calcium telluride (CaTe) in P6₃/mmc, No. 194; MS2; calculated E_gap: 1.91 eV; vs measured: CaTe (Fm-3m): optical gap = 4.1 eV